- Ti₂NbPt (Ama2, orthorhombic): r2SCAN atomic volume 16.3 Å³/atom
- V₂Sn (I4/mmm, tetragonal): PET-MAD-S 1.6 (machine-learned potential) atomic volume 15.8 Å³/atom
- Mg2As2O7 (P-1): PBEsol atomic volume 12.0 Å³/atom; vs experiment: Mg2As2O7 (C2/m): volume 11.77 Å³/atom (diffraction)
- Rh₅Pd₄ (I4/mmm, tetragonal): MACE-MPA-0 (machine-learned potential) atomic volume 14.7 Å³/atom
- Be₂Cd₃SSe₄ (Imm2, orthorhombic): PET-MAD-S 1.6+D3(BJ) (machine-learned potential) atomic volume 22.5 Å³/atom
- Ag₂Zn₅Al (Pbam, orthorhombic): PBEsol atomic volume 14.9 Å³/atom
- Y₂TiN₃ (Cmmm, orthorhombic): PBEsol atomic volume 12.7 Å³/atom
- Y₂InGaAl₃Sb₇ (Cm, monoclinic): r2SCAN atomic volume 30.8 Å³/atom
- ZnSnGeO5 (C2/c): PBEsol atomic volume 13.1 Å³/atom
- TaBi₂PO₁₀ (Fmmm, orthorhombic), at 8 GPa: PET-OMat-S (machine-learned potential) atomic volume 12.2 Å³/atom
- Ru₄Ir₅ (I4/mmm, tetragonal): r2SCAN+rVV10 atomic volume 13.8 Å³/atom
- C15 CaPd₂: r2SCAN+rVV10 atomic volume 18.6 Å³/atom